Within r2SCAN, CsVF6 (F-43m) is found to have an energy of formation of -3.08 eV/atom.

orthorhombic Ti$_{6}$Co$_{5}$Ir intermetallic (Immm) was studied in MACE-MPA-0 (machine-learned potential), where its energy of formation equals -0.47 eV/atom.

Within r2SCAN, rhombohedral barium calcium scandium oxide BaCa$_{2}$Sc$_{4}$O$_{9}$ (R$\bar{3}$m) is found to have an energy of formation of -3.51 eV/atom.

hexagonal Mn$_{6}$BSi$_{2}$ (P$\bar{6}$2m) (ferromagnetic) was studied in rMS-RPBEl, where its energy of formation equals -0.28 eV/atom.

SnPbAs2 (R3m) was studied in LDA, where its energy of formation equals 0.04 eV/atom.

Within rev-vdW-DF2, Zr2Pt3S5Se5 (P3m1) is found to have an energy of formation of -0.86 eV/atom.

Within PET-OMat-S (machine-learned potential), tetragonal Co$_{3}$AgAl$_{3}$ intermetallic (I4mm) is found to have an energy of formation of -0.12 eV/atom.

Within rev-vdW-DF2, trigonal Sn$_{2}$VSe$_{5}$Te (P3m1) is found to have an energy of formation of -0.34 eV/atom.

Within PBEsol, Ru2Co2Ag (I4mm) is found to have an energy of formation of 0.31 eV/atom.

tetragonal cesium gallium indium iodide Cs$_{2}$GaInI$_{6}$ (P4/mmm) was studied in MACE-MPA-0 (machine-learned potential), where its energy of formation equals -1.06 eV/atom.

W2Si3 (C2/m) was studied in r2SCAN, where its energy of formation equals 0.15 eV/atom.

orthorhombic NiPt intermetallic (Amm2) was studied in optPBE-vdW (remark: doubtful: it includes the strain energy of another functional's geometry), where its energy of formation equals -0.01 eV/atom. Experimentally, NiPt (P4/mmm) has a formation enthalpy of -19 kJ/mol, or -0.096 eV/atom (298 K, calorimetry).

trigonal Sc$_{4}$Sb$_{2}$AsP (P$\bar{3}$m1) was studied in LDA (remark: doubtful: it includes the strain energy of another functional's geometry), where its energy of formation equals -1.23 eV/atom.

cubic K$_{2}$SnF$_{6}$ (potassium hexafluorostannate) (Fm$\bar{3}$m) was studied in PBEsol, where its energy of formation equals -2.71 eV/atom.

rhombohedral Y$_{2}$SSe$_{2}$ (R3m) was studied in vdW-DF2, where its energy of formation equals -2.05 eV/atom.

Within PBEsol+D3(BJ), hexagonal cesium rubidium potassium arsenide Cs$_{4}$RbKAs$_{2}$ (P$\bar{6}$m2) (remark: doubtful: it includes the strain energy of another functional's geometry) is found to have an energy of formation of -0.35 eV/atom.

Nb7Si (I4/mmm) was studied in MACE-MPA-0 (machine-learned potential), where its energy of formation equals -0.10 eV/atom.

Within MACE-MPA-0 (machine-learned potential), monoclinic Ta$_{2}$Nb$_{2}$Cr$_{6}$CoNi (P2/m) is found to have an energy of formation of -0.11 eV/atom.

TiAuTl2 (P4/mmm) was studied in HSE06 (remark: doubtful: it includes the strain energy of another functional's geometry), where its energy of formation equals 0.09 eV/atom.

tetragonal yttrium aluminum antimonide Y$_{4}$AlSb$_{5}$ (I4/m) was studied in r2SCAN, where its energy of formation equals -1.01 eV/atom.

Within RPA@r2SCAN, trigonal sodium calcium yttrium fluoride NaCaYF$_{6}$ (P3) is found to have an energy of formation of -4.04 eV/atom.

SrCu2BiF8 (P-1) was studied in SevenNet-l3i5 (machine-learned potential), where its energy of formation equals -2.37 eV/atom.

Within PET-OMat-S (machine-learned potential), In3GaBSb5 (R3m) is found to have an energy of formation of 0.14 eV/atom.

Within HSE06, BaMgSbH (P4/nmm) is found to have an energy of formation of -0.84 eV/atom.